compound	space group	system	experimental value	functional	remark	result
BaSe	P63/mmc	-	-	r2SCAN	-	Voigt–Reuss–Hill shear modulus 20.12 GPa; modulus of elasticity (Hill average) 51.18 GPa; elastic modulus C$_{11}$ 57.67 GPa; elastic modulus C$_{12}$ 27.59 GPa; elastic modulus C$_{13}$ 20.12 GPa
cubic AuInZr	F-43m	-	-	PET-OMAD-S (machine-learned potential)	-	mean atomic volume 22.0 Å^3/atom
tetragonal Ag$_2$Cu$_2$S$_4$Ti	I-42m	-	-	BLYP	-	E$_f$ -0.63 eV per atom
tetragonal Al$_2$CoLaZn	P4/mmm	-	-	SevenNet-l3i5 (machine-learned potential)	-	elastic modulus C$_{44}$ 19.12 GPa; isotropic Poisson ratio (VRH) 0.307; longitudinal sound velocity v$_l$ (polycrystalline) 4.844 km s⁻¹; polycrystalline transverse sound velocity 2.557 km s⁻¹; Debye temperature from elastic wave velocities 319.3 K
tetragonal Br$_5$ClCs$_2$Ru	I4mm	-	-	HSE06	-	mean atomic volume 36.1 Å^3/atom
TiCoS2	P-31m	-	-	PET-OMat-S (machine-learned potential)	-	Debye temperature from elastic wave velocities 353.3 K
orthorhombic Al$_2$CV$_6$	Immm	-	-	r2SCAN	-	Debye temperature from elastic wave velocities 568.4 K
rhombohedral Lu$_2$MgO$_6$Sn	R-3	-	-	HSE06	-	effective mass of electrons 0.37 m₀
tetragonal AlInZr$_6$	P4/mmm	-	-	PBEsol	-	lowest optical phonon frequency at Γ (imaginary shown as negative) 112.8 cm⁻¹; e-ph resistivity at 300 K (I ∥ ab) 35.59 μΩ·cm; phonon-limited resistivity along the c axis at 300 K 37.79 μΩ·cm; dimensionless electron–phonon coupling λ$_{el}$-ph 0.382; average distance an electron travels between collisions at 300 K 4.587 nm
CuIn₂AsSe₂	I4̄m2, tetragonal	-	-	LDA	-	theoretical E$_g$ 0.00 eV
Hf2TiNbN4	P3m1	-	-	r2SCAN	-	mean atomic volume 10.9 Å^3/atom
orthorhombic MgN$_2$Si	Pna2$_1$	[100] axis strained uniaxially by -2.4%	MgN2Si (Pna21): smallest direct gap 6.35 eV (film, optical transmittance)	M05	-	theoretical min. direct gap 7.387 eV
trigonal Au$_2$GaMgZn	P3m1	-	-	PBEsol	without LO-TO splitting	ω$_{max}$(Γ) 279 cm⁻¹
orthorhombic Au$_2$S$_4$SiZn	Pmn2$_1$	-	-	r2SCAN	-	unit-cell edge length a 7.430 angstrom; unit-cell edge length b 7.094 angstrom; c lattice constant 6.423 angstrom; ρ$_{calc}$ 6.040 g/cc; average nearest-neighbor distance 2.218 angstrom
monoclinic CdGaInSe$_2$Te$_2$	C2	-	-	SOGGA11	doubtful	effective mass of electrons 0.27 m₀
tetragonal Ge$_2$NiRuSr	I-4m2	-	-	AM05	-	electronic DOS in a window of about ±0.2 eV centered on the Fermi energy 0.385 states/eV per atom
orthorhombic As$_2$BaMnOTi	Pmmm	-	-	WC	doubtful: it includes the strain energy of another functional's geometry	energy relative to the composition-weighted average of BaTi$_2$As$_2$O and BaMn$_2$As$_2$O in their P4/mmm forms -24.26 meV/atom
triclinic AsHg$_2$I$_2$	P-1	at 2 GPa	-	TASK	-	theoretical min. direct gap 2.198 eV
RbAgGaF5	Pmmm	-	-	PET-MAD-S 1.6 (machine-learned potential)	without LO-TO splitting	ω$_{max}$(Γ) 571 cm⁻¹
Ta5Al	Cmmm	-	-	r2SCAN	-	electronic DOS in a window of about ±0.2 eV centered on the Fermi energy 0.931 states/eV per atom
tetragonal AlLa$_2$OSr	P4/mmm	-	-	optB86b-vdW	-	mean atomic volume 25.6 Å^3/atom
trigonal Cd$_5$HgSe$_8$Zn$_2$	P3m1	-	-	DD-PBE0	-	theoretical min. direct gap 1.071 eV
trigonal Hg$_2$Mg$_2$S$_3$Se	P3m1	-	-	HSE06	-	mean atomic volume 25.2 Å^3/atom
tetragonal As$_4$CdSi$_2$Zn	I-4	(100) biaxial strain, ε = -1%	-	PBEsol	-	theoretical E$_g$ 0.88 eV